We ran PBEsol on orthorhombic ordered Nb₀.₅Ta₀.₅Si (#25) and found that its V/N is 15.6 A^3/atom.
We ran HSE06 on tetragonal ordered CaZr₀.₅Ti₀.₅O₂S (#107) (at the lattice parameters of Pb₂ZrTiO₄S₂) and found that its theoretical band gap is 3.16 eV.
When TiGe2O6 (C222) is calculated with PBE, the theoretical density is 2.946 g/cm^3, the mean nearest-neighbour (NN) spacing is 1.761 Å, the a is 5.454 Å, the b is 9.810 Å and the c is 6.091 Å.
When unstrained PdS (tetragonal PdS, P42/m) is measured, the highest zone-centre phonon is 400.1 cm⁻¹ (ceramic, 10 K, Raman scattering). When tetragonal palladium monosulfide (#131) (at the lattice parameters of PtS) is calculated with PET-OMat-S (machine-learned potential) (remark: without LO-TO splitting), the top zone-centre optical mode is 396 cm-1.
Experiment gives TaC (Fm-3m) a plasma energy of 7.9 eV (fit to optical phase data). We ran PBEsol on rock salt tantalum(IV) carbide (#225) and found that its density of electronic states g(E) within roughly 0.2 eV on either side of the Fermi level is 0.313 states/eV per atom, its ⟨vF⟩ is 9.635 10⁵ m/s, its ħω_p (directional average) is 8.301 eV and its direction-averaged resistivity scaling figure of merit (ρ0λ) is 6.957 10⁻¹⁶ Ω m².
When orthorhombic Fe₃Co₅ (#25) ((010) biaxial strain, ε = -1.6%) is calculated with MEAM (force field), the V/N is 11.2 A^3/atom.
When monoclinic ordered Mg₀.₁₂₅Zn₀.₈₇₅O (#6) ((010) biaxial strain, ε = +0.8%) is calculated with PBE, the theoretical band gap is 0.94 eV.
When monoclinic ordered Hf₀.₅Ti₀.₅NbSi₄ (#8) is calculated with r2SCAN, the theoretical density is 5.850 g/cm^3, the mean nearest-neighbour (NN) spacing is 2.510 Å, the a is 14.10 Å, the b is 3.565 Å, the c is 7.196 Å and the angle β between the conventional lattice vectors a and c is 90.04 deg.
When monoclinic Ge₃C (#10) (biaxially strained by +2.4% in the (001) plane, cell otherwise fixed) is calculated with PBE, the theoretical band gap is 0.00 eV.
When a 2D sheet of Sn₂CO₂ (biaxial in-plane strain ε = +6%) is calculated with PBEsol, the electron affinity χ is 6.12 eV.
We ran PBE on tetragonal Sr₂Co₆As₅ (#139) and found that its ΔEf is -0.49 eV per atom.
We ran PBE on tetragonal CoAgAl₂ (#123) ((001) biaxial strain, ε = -3%) and found that its density of electronic states g(E) within roughly 0.2 eV on either side of the Fermi level is 0.396 states/eV per atom, its spin polarisation in the vicinity of the Fermi level is 24.93 % and its largest on-site spin moment is 0.384 Bohr magnetons.